Al2Ru3Nb (Cmmm); r2SCAN+SOC; DOS within ~0.2 eV of E_F 0.316 states/eV per atom
indium niobate (Cmcm); r2SCAN+D3(BJ); calculated E_g (direct) 4.299 eV
Cu3Au-type Pt3V; r2SCAN+rVV10; average volume per atom 14.7 Å^3/atom; vs observed: volume = 14.59 Å³/atom (diffraction)
Zn3BeTe4 (I-42m), +1% biaxial strain in the (001) plane; WC; calculated E_g 1.71 eV
Tl3Ca3SeS2Cl3 (Cm); rVV10; calculated E_g 2.37 eV
BeTe (F-43m), +0.75% uniaxial strain along [001]; PBEsol; average volume per atom 22.1 Å^3/atom
Ce2N2Se (P-3m1), -1% biaxial strain in the (0001) plane; PET-OMat-S (machine-learned potential); average volume per atom 18.6 Å^3/atom
SnMg2Te3 (Immm); r2SCAN; B_0 48 GPa
cubic copper nitride, +1.5% uniaxial strain along [111]; r2SCAN+rVV10; average volume per atom 13.5 Å^3/atom; vs observed: unstrained Cu3N (Pm-3m): volume = 13.87 Å³/atom (diffraction)
GaSiCN (P3m1); SCAN; average volume per atom 10.9 Å^3/atom
WTa3Nb8 (C2/m); PBEsol; average distance d_avg from W to the 8 nearest atoms 2.803 angstrom; average distance d_avg from Ta to the 8 nearest atoms 2.828 angstrom
ZrSi2 (Cmmm); HSE12s; DOS within ~0.2 eV of E_F 0.261 states/eV per atom
Na2YScSe2S2 (P2/m); HSE06; directionally averaged hole effective mass (harmonic mean) 0.462 m₀; Hill-averaged shear modulus G_H 30.79 GPa; Hill-averaged Young's modulus 75.68 GPa; highest zone-center phonon frequency of the computed cell 290.0 cm⁻¹; enthalpy of mixing ΔH_mix from the P2/m end members Na2YScSe4 and Na2YScS4 4.405 meV atom⁻¹; isotropic Poisson ratio (VRH) 0.229
TlCu2InCl6 (R-3), at 2 GPa; evGW0@r2SCAN; calculated E_g (direct) 3.553 eV
zirconium germanate (Cmmm); GAM; average volume per atom 11.5 Å^3/atom; vs observed: ZrGeO4 (I41/a): volume = 10.41 Å³/atom (diffraction)
BiCaNa (F-43m); LDA; average volume per atom 32.6 Å^3/atom